Simulation summary

crystal & symmetry & functional & result & measured \\
\hline
barium magnesium hydride BaMgH4 & #63 & r²SCAN & high-frequency dielectric constant ε_∞ 4.18 & - \\
PbClF & F-43m & GGA-PBEsol & high-frequency dielectric constant ε_∞ 4.10; wavenumber of the lowest optical phonon at the Γ point 31 1/cm; highest zone-centre phonon wavenumber with the longitudinal-optical (LO) correction 236 1/cm & - \\
monoclinic O4WZn & - & HSE & high-frequency dielectric constant ε_∞ 4.44; wavenumber of the lowest optical phonon at the Γ point 84 1/cm; highest zone-centre phonon wavenumber with the longitudinal-optical (LO) correction 927 1/cm & - \\
Ag2KS4Sb & #121 & r²SCAN & high-frequency dielectric constant ε_∞ 5.92; min. optical phonon freq. 8 1/cm; highest zone-centre phonon wavenumber with the longitudinal-optical (LO) correction 386 1/cm; vibrational frequency of potassium moving in phase with its own copies 108 1/cm & - \\
As4Ba3Pb6S15 & #160 & r²SCAN & high-frequency dielectric constant ε_∞ 7.63 & - \\
r-BN & - & r²SCAN & high-frequency dielectric constant ε_∞ 3.85 & BN (F-43m): electronic permittivity 4.5 \\
N3NbO2Ti2 & #12 & r²SCAN & high-frequency dielectric constant ε_∞ 9.04; wavenumber of the lowest optical phonon at the Γ point 122 1/cm; highest zone-centre phonon wavenumber with the longitudinal-optical (LO) correction 849 1/cm; lowest polar transverse optical phonon frequency ω_TO 122 1/cm; static birefringence Δn(0) 3.05 & - \\
CCaN2 & #166 & r²SCAN & high-frequency dielectric constant ε_∞ 3.20; wavenumber of the lowest optical phonon at the Γ point 249 1/cm; highest zone-centre phonon wavenumber with the longitudinal-optical (LO) correction 2221 1/cm & - \\
Bi2Cl4HgSe2 & #58 & GGA-PBEsol & high-frequency dielectric constant ε_∞ 6.98; wavenumber of the lowest optical phonon at the Γ point 24 1/cm; highest zone-centre phonon wavenumber with the longitudinal-optical (LO) correction 247 1/cm; mean polar phonon frequency 50 1/cm & - \\